We ran DFT-HSE06 on trigonal titanium dioxide (TiO₂) [P-3m1] and found that its calculated least direct gap is 4.60 eV, its density is 3.15 g/cm³ and its energy above competing phases is 161 meV/atom. When TiO2 (anatase, I41/amd) is measured, the smallest direct gap is 3.5 eV. When TiO2 (rutile, P42/mnm) is measured, the density is 4.23 g/cm³.
When tetragonal Sr₂Sc₂Sn₂O [I4/mmm] is calculated with DFT-HSE06, the calculated band gap is 0.0 eV.
When rhombohedral NaCeSe₂ [R-3m] is calculated with DFT-r2SCAN (remark: the magnetic order is undecided), the net moment is 0.0 μB/atom.
We ran DFT (LDA) on tetragonal Zr₃Ge [P4₂/n] and found that its bulk modulus is 127 GPa.
We ran DFT-r2SCAN on the trigonal Ti₃MoAl₂(10-12) surface [P-3m1] and found that its surface energy is 2.3 J/m2.
When a neutral vacant Zr site in tetragonal ZrNiAu [I4mm] (Zr-rich) is calculated with DFT-r2SCAN, the defect formation energy is 3.5 eV.
We ran DFT-r2SCAN on orthorhombic Y₃Ga₃Si [Imm2] (remark: the magnetic order is undecided) and found that its largest atomic moment is 0.12 μB, its magnetisation is 0.05 T and its size of the spin polarisation at Fermi level is 8 %.
When tetragonal Fe₆AlGe [P4/mmm] is calculated with DFT-r2SCAN, the net moment is 1.4 μB/atom.
When orthorhombic Y₃WB₇ [Cmcm] is calculated with DFT-r2SCAN, the volume is 12 Å³/atom. In experiments on it, the volume is 11.91 Å³/atom (diffraction).
We ran DFT-r2SCAN on Zr5InBi3 [P63/mcm] and found that its shear modulus is 56 GPa and its Young's modulus is 142 GPa.
We ran DFT-r2SCAN on tetragonal WAl [P4/nmm] and found that its shear modulus is 124 GPa and its Young's modulus is 308 GPa.
We ran DFT-r2SCAN on the (110) surface of FeCo3Al2 [P4/mmm] and found that its surface energy is 2.4 J/m2.